GaAl4P3As2 (Imm2) by PBE0@PBE -> theoretical band gap 2.74 eV
Zr2PbBaO6 (P4/mmm), +1% biaxial strain in the (001) plane, other dimensions held by HSE06@PBE -> theoretical band gap 4.60 eV
cobalt ferrite (Fd-3m), +0.5% biaxial strain in the (001) plane by LAK (remark: doubtful: the cell isn't fully relaxed) -> theoretical band gap 0.48 eV
Sn2GeSiTe8 (Pmmm) by PBE+D3(BJ) -> theoretical band gap 0.00 eV
V2Se5 (I4/mmm), at 6 GPa by PBE -> theoretical band gap 0.00 eV
SiGeO4 (Cmmm) by PBE -> theoretical band gap 2.70 eV
Al6PAs5 (Pm) by PBE -> theoretical band gap 1.44 eV
AlB5N3P3 (Amm2) by r2SCAN+D3(BJ) -> theoretical band gap 0.79 eV
SrFCl (P4/nmm), on the lattice of BaFCl by revPBE+D3(BJ)+SOC -> theoretical band gap 5.24 eV
cadmium dichloride, ultrathin sheet by LDA -> theoretical band gap 4.22 eV
rhombohedral tetraaluminium tricarbide, +3.6% biaxial strain in the (11-20) plane, other dimensions held by WC -> theoretical band gap 1.06 eV; vs lab value: unstrained Al4C3 (R-3m): band gap = 2.3 eV (single crystal, optical absorption)
RuTiW2O8 (Cm) by r2SCAN -> theoretical band gap 0.00 eV
cubic tripotassium antimonide, at 4 GPa by HSE06@PBE -> theoretical band gap 2.60 eV; vs lab value: K3Sb (cubic, Fm-3m): band gap = 1.4 eV (p-type)
ZnCd2Se3 (P3m1), -0.75% biaxial strain in the (11-20) plane by PBEsol -> theoretical band gap 0.57 eV; vs lab value: unstrained ZnCd2Se3 (alloy, P63mc): band gap = 1.99 eV (295 K, photoluminescence)
B3As2Sb (P3m1) by PBEsol -> theoretical band gap 0.60 eV
NiCoGeSi (P4mm), +1.5% biaxial strain in the (100) plane by RPBE -> theoretical band gap 0.00 eV